{"compound": "Al2Se3", "space_group": "R-3m", "measured": "Al2Se3 (Cc): volume = 24.63 Å³/atom (diffraction)", "method": "HSE06+D3", "atomic volume [Å³/atom]": 21.5}